GGA-PBEsol predicts that antiperovskite Y<sub>3</sub>TlC has a volume per atom of 22.9 Å³ per atom.

GGA-PBEsol gives RbTe (P-62m) (at 1 GPa) a volume per atom of 42.9 Å³ per atom.

MACE-MPA-0 (machine-learned potential) gives monoclinic Pb<sub>2</sub>CN<sub>2</sub>Cl<sub>2</sub> (C2/m) (remark: doubtful: it relaxed to a cell whose proportions differ from the given one's by over 8%) a volume per atom of 22.7 Å³ per atom.

r²SCAN predicts that trigonal SnGe<sub>4</sub>Pb (P3m1) has a volume per atom of 27.8 Å³ per atom.

GGA-PBEsol gives orthorhombic VCu<sub>5</sub> intermetallic (Cmmm) a volume per atom of 12.0 Å³ per atom.

MACE-MPA-0 (machine-learned potential) predicts that orthorhombic Cu<sub>2</sub>CaGeTe<sub>4</sub> (Fmm2) has a volume per atom of 31.1 Å³ per atom.

GGA-PBEsol gives rhombohedral ordered GeS<sub>0.5</sub>Te<sub>0.5</sub> (R3m) ((0001) biaxial strain, ε = -1.5%) a volume per atom of 22.1 Å³ per atom.

MACE-MPA-0 (machine-learned potential) gives hexagonal gold gallium oxide (AuGaO<sub>2</sub>) (P6<sub>3</sub>/mmc) a volume per atom of 12.6 Å³ per atom.

TM predicts that W3Pt (Pm-3n) (-1% biaxial strain in the (001) plane) has a volume per atom of 15.4 Å³ per atom.

r²SCAN gives ZnGeO<sub>3</sub> ilmenite a volume per atom of 9.9 Å³ per atom.

SevenNet-0 (machine-learned potential) gives SbInF6 (R-3) (-2.25% biaxial strain in the (0001) plane) (remark: doubtful: it relaxed to a cell whose proportions differ from the given one's by over 8%) a volume per atom of 18.2 Å³ per atom.

LDA gives In2AsSb (R3m) a volume per atom of 30.6 Å³ per atom.

GGA-PBEsol predicts that tetragonal Ru<sub>3</sub>Ag<sub>2</sub>Cu<sub>2</sub> intermetallic (I4mm) has a volume per atom of 13.8 Å³ per atom.

MACE-MPA-0 (machine-learned potential) predicts that La2Pd2In (P4/mbm) has a volume per atom of 25.3 Å³ per atom.

PET-OMat-S (machine-learned potential) predicts that tetragonal Hg<sub>3</sub>SnSe<sub>2</sub>Te<sub>2</sub> (P4mm) (remark: doubtful: it relaxed to a cell whose proportions differ from the given one's by over 8%) has a volume per atom of 29.1 Å³ per atom.

SevenNet-0 (machine-learned potential) gives rhombohedral Ga<sub>4</sub>Al<sub>3</sub>P<sub>3</sub>Sb<sub>4</sub> (R3m) ((0001) biaxial strain, ε = -1.6%) a volume per atom of 25.2 Å³ per atom.

GGA-PBEsol predicts that cubic CaGeS<sub>2</sub> (Fd-3m) has a volume per atom of 21.1 Å³ per atom.

GGA-PBEsol predicts that orthorhombic scandium tantalum niobium oxide (Sc<sub>2</sub>TaNbO<sub>8</sub>) (Pnc2) (at 8 GPa) has a volume per atom of 11.1 Å³ per atom.

PET-OMat-S (machine-learned potential) gives tetragonal Ti<sub>3</sub>Ga intermetallic (I4/mmm) ((001) biaxial strain, ε = +3%) a volume per atom of 16.8 Å³ per atom. In the lab, unstrained Ti3Ga (P63/mmc) shows a volume of 16.54 Å³/atom (diffraction).

r²SCAN predicts that tetragonal Ta<sub>5</sub>Ti<sub>3</sub> intermetallic (P4/mmm) has a volume per atom of 17.7 Å³ per atom.

PET-OMat-S (machine-learned potential) gives trigonal Co<sub>3</sub>AgCu<sub>4</sub>In<sub>4</sub> intermetallic (P3m1) a volume per atom of 15.3 Å³ per atom.

PBEsol+U gives KScSe2 (P3m1) a volume per atom of 27.8 Å³ per atom.

vdW-DF3-opt2 gives trigonal WPtS<sub>3</sub>Se (P3m1) a volume per atom of 19.1 Å³ per atom.

r²SCAN gives Ca2PN3 (Cmce) a volume per atom of 12.6 Å³ per atom.